r2SCAN meta-GGA run on Sr2Nb4O7 [I4/mmm] finished: rigidity modulus = 96 GPa, Young's modulus = 244 GPa
r2SCAN meta-GGA run on yttrium oxytelluride (Y2O2Te) [Amm2] finished: rigidity modulus = 25 GPa, Young's modulus = 69 GPa
r²SCAN+rVV10 run on Na12(CN2)5 [C2/m] finished: rigidity modulus = 13 GPa, Young's modulus = 35 GPa
r²SCAN+rVV10 run on HfAsSe [P4/nmm] finished: rigidity modulus = 44 GPa, Young's modulus = 118 GPa
r2SCAN meta-GGA run on Li3SiS [R-3m] finished: rigidity modulus = 40 GPa, Young's modulus = 92 GPa
r²SCAN+rVV10 run on CdZnO2 [Pna21] finished: rigidity modulus = 25 GPa, Young's modulus = 70 GPa
r2SCAN meta-GGA run on LiHfIrSn [F-43m] finished: rigidity modulus = 82.1 GPa, Young's modulus = 210 GPa
r2SCAN meta-GGA run on scheelite-type hafnium orthosilicate [I41/a] finished: rigidity modulus = 123 GPa, Young's modulus = 318 GPa; vs expt.: HfSiO4 (I41/amd): Young's modulus 297 GPa (powder, nanoindentation)